DFT results

crystal  symmetry  system  theory  remark  result  experiment
gamma-cuprous bromide  -  (110) facet, 12.1 Å thin film  PBE+D3  -  CBM depth below vacuum 4.04 eV  -
Zn2Hg2S3Se  P3m1, trigonal  -  DFT-PBE  -  a-axis lattice constant 4.074 Å; length of lattice vector c 27.06 Å  -
CuNiCo  Imm2, orthorhombic  (010) facet, 5.4 Å thin film  DFT-PBE  -  magnetic moment per atom 0.84 Bohr magnetons per atom  -
HgKSb  P63/mmc, hexagonal  (11-20) facet, 4.8 Å thin film  DFT-PBE  -  calculated direct gap Eg,dir 1.249 eV  -
CoFe2V  P4/mmm, tetragonal  (110) facet, 8.1 Å thin film  PW91  doubtful  work function φ 4.58 eV  -
GaScO3  R3c, rhombohedral  (11-20) facet, 5.2 Å thin film  DFT-PBEsol  -  ionization potential (IP) 6.59 eV  -
alpha-lead difluoride  -  (010) facet, 5.8 Å thin film  HSE06@PBE  -  calculated band gap 5.72 eV  bulk PbF2 (Fm-3m): band gap 5.84 eV (298 K, reflectance)
Cd2MgSeTe2  P3m1, trigonal  iodine-on-tellurium substitution (next to 4 Cd), 1 out of 8  DFT (LDA)  doubtful  calculated largest energy gap near the Fermi level 0.652 eV  -
aluminium nitride  Fm-3m, cubic  strontium-on-aluminum substitution, 1 out of 27  DFT-PBEsol  -  a-axis lattice constant 4.100 Å; average bond length at the dopant site (6 nearest neighbors) 2.257 Å; volume change per atom 4.151 %  -
sodium hexafluorobismuthate  Fm-3m, cubic  neutral vacant bismuth site, 32 atoms per supercell  DFT-PBEsol  -  largest local spin magnetic moment μ_spin 0.753 Bohr magnetons  -
boron nitride  P-6m2, hexagonal  freestanding sheet, number of layers: 3  DFT (LDA)  -  ionization potential (IP) 6.04 eV  -
PbTi3  P63/mmc, hexagonal  (0001) facet, 9.5 Å thin film  DFT-PBEsol  -  surface energy σ 1.57 J/m2  -
Co3Ta  R-3m, rhombohedral  (0001) facet, 4.1 Å thin film  DFT-r2SCAN  -  DOS within ~0.2 eV of EF 0.695 states/eV per atom; near-EF spin polarization -64.32 %; largest local spin magnetic moment μ_spin 1.234 Bohr magnetons  -
MnNbN  I41md, tetragonal  (110) facet, 7.4 Å thin film  DFT-PBE  doubtful  largest local spin magnetic moment μ_spin 2.121 Bohr magnetons  -
ordered W0.6Mo0.4  C2/m, monoclinic  -  DFT-PBE  -  DOS within ~0.2 eV of EF 0.515 states/eV per atom  -
lutetium orthoniobate  P2/c, monoclinic  neutral vacant niobium site, 24 atoms per supercell  DFT-PBEsol  -  net μ_spin per cell 5.001 Bohr magnetons; largest local spin magnetic moment μ_spin 0.847 Bohr magnetons  -
WAs  I41md, tetragonal  -  AM05  doubtful: it includes the strain energy of another functional's geometry  ΔEf 0.18 eV per atom  -
CdCaF4  R-3m, rhombohedral  -  HSE06@PBE  -  calculated largest energy gap near the Fermi level 6.489 eV; calculated energy gap between occupied and unoccupied states 6.489 eV  -
Rb2PdAgF6  I4/mmm  (100) surface, 6.1 Å film  DFT-PBEsol  -  DOS within ~0.2 eV of EF 0.381 states/eV per atom  -
ordered Ta0.5Nb0.5N  P-6m2, hexagonal  sulfur-on-nitrogen substitution, 1 out of 24  DFT-r2SCAN  -  ΔE_sub 3.52 eV  -
IrCoAl2  P4/mmm  neutral Ir-on-Al antisite, 32-atom cell, from the pure elements  DFT-PBEsol  -  formation enthalpy 2.84 eV  -
metallic lithium  Fm-3m, cubic  (001) facet, 10.8 Å thin film  WC  -  DOS within ~0.2 eV of EF 0.496 states/eV per atom  -
B1 zinc(II) oxide  -  -  DFT-PBE  -  GH 61.07 GPa; Young's modulus (Voigt–Reuss–Hill average) 163.1 GPa; second-order elastic constant C11 217.1 GPa; second-order elastic constant C12 139.6 GPa; second-order elastic constant C44 82.82 GPa; Poisson's ratio (Hill) 0.336  ZnO (P63mc): Young's modulus 123.5 GPa (bulk reference value, conventional grain size); ZnO (wurtzite, P63mc): Poisson's ratio 0.353 (Voigt average from measured single-crystal stiffnesses); ZnO (zincite, P63mc): shear modulus 44.2 GPa (polycrystal, 298 K, 99% dense, ultrasonic interferometry)
B2 AuLu  -  (110) facet, 12.3 Å thin film  LDA (VWN)  -  calculated band gap 0.00 eV  bulk AuLu (CsCl type, Pm-3m): band gap 0 eV (a metal, no gap)